Calculated properties

SrLuFe2O5 [P4/mmm] by HSE06 (remark: doubtful: it includes the strain energy of another functional's geometry) => ΔE_f -2.42 eV per atom
CuFeCoSnGe [Pmma], FM configuration by PBEsol => lattice constant a 5.159 Å, cell length b 3.730 Å, cell parameter along the c axis 7.157 Å, calculated density 8.915 g/cm3, mean nearest-neighbour distance 2.465 Å
B1 ScP by MACE-MPA-0 (machine-learned potential) => K_0 99 GPa
Sc4PtAg3 [P4/mmm] by HSE06 (remark: without LO-TO splitting) => highest phonon wavenumber at q = 0 (without LO–TO splitting) 257 cm-1
α-tetrathiafulvalene (C6H4S4) [P21/c], +1.5% equibiaxial strain in (001) by rVV10 => harmonic mean of the directional hole effective masses 2.312 m0
Co2B (cobalt boride) [I4/mcm], collinear AFM, moments changing sign from one (001) plane to the next by PBEsol+SOC => density of electronic states g(E) within roughly 0.4 eV on either side of the Fermi level 1.441 states/eV per atom, largest on-site spin moment 0.353 μ_B, magnitude of the largest atomic orbital magnetic moment 0.019 μ_B, E − E(FM start) 51.10 meV per Co atom [experiment: Co2B (tetragonal CuAl2-type, I4/mcm): ordered moment = 0.8 μB (for Co)]
GaBPAs [R3m] by optB88-vdW => single-crystal elastic constant C13 35.14 GPa, single-crystal elastic constant C33 221.7 GPa, single-crystal elastic constant C44 59.31 GPa, ν_H 0.200, empirically estimated Vickers hardness 10.23 GPa, aggregate compressional wave velocity V_P 6.440 km s⁻¹
Au2InBi2 intermetallic [P21/m], -0.8% equibiaxial strain in (100) by PBEsol => strain energy 1.073 meV/atom, average in-plane normal stress (+ tensile, − compressive) -0.659 GPa
SnPbGe4Si10 [Amm2], +0.75% biaxial strain in the (010) plane by PET-OMAD-S (machine-learned potential) => atomic volume 22.6 Å³ per atom
B13P2 [R-3m] by LAK => density of electronic states g(E) within roughly 0.4 eV on either side of the Fermi level 0.192 states/eV per atom
Hg2PoTe [P4/mmm] by HSE12 => density of electronic states g(E) within roughly 0.2 eV on either side of the Fermi level 0.436 states/eV per atom, average Fermi velocity 8.174 10⁵ m/s
TaTiCo3Cu intermetallic [R3m], +2.4% uniaxial deformation along [0001], cell otherwise fixed by MACE-MPA-0 (machine-learned potential) => strain energy 6.594 meV/atom, uniaxial stress (tension positive) 6.729 GPa
In3Ga2BSb6 [P3m1], -2% equibiaxial strain in (11-20) by rMS-RPBEl => strain energy 6.144 meV/atom, average in-plane normal stress (+ tensile, − compressive) -1.903 GPa
Mg4LaAl3 intermetallic [P4/mmm], -2% equibiaxial strain in (100) by PBEsol => density of electronic states g(E) within roughly 0.2 eV on either side of the Fermi level 0.367 states/eV per atom, strain energy 5.246 meV/atom, average in-plane normal stress (+ tensile, − compressive) -1.913 GPa
CdZn4S2Se3 [R3m] by PBEsol => harmonic mean of the directional hole effective masses 0.255 m0
zircon-type HfSiO4, +1% uniaxial deformation along [001], cell otherwise fixed by GLLB-SC => calculated direct band gap 8.940 eV